r2SCAN run on Mn5B3 (I4/mcm) finished: cell volume per atom = 9.1 Å3/atom
r²SCAN+rVV10 run on Ca1 Na1 O9 P3 (P-1, #2) finished: cell volume per atom = 12.2 Å3/atom
HSE06 run on Ba2 Ce1 Mn1 O5 (Pnma, #62) finished: cell volume per atom = 17.1 Å3/atom
HSE06 run on Ba3Sr3Bi2N2 (P63/mmc) finished: cell volume per atom = 31.2 Å3/atom
r2SCAN run on Nb1 Se2 Tl1 (P-6m2, #187) finished: cell volume per atom = 23.1 Å3/atom
HSE06 run on As2 Mg1 O6 (P-31m, #162) finished: cell volume per atom = 9.9 Å3/atom
r²SCAN+rVV10 run on Mg1 Sb1 Y1 (I4/mmm, #139) finished: cell volume per atom = 24.8 Å3/atom
r2SCAN run on B1 Ca3 N3 (P4/mmm, #123) finished: cell volume per atom = 14.6 Å3/atom [experimental value: volume = 14.78 Å³/atom (diffraction)]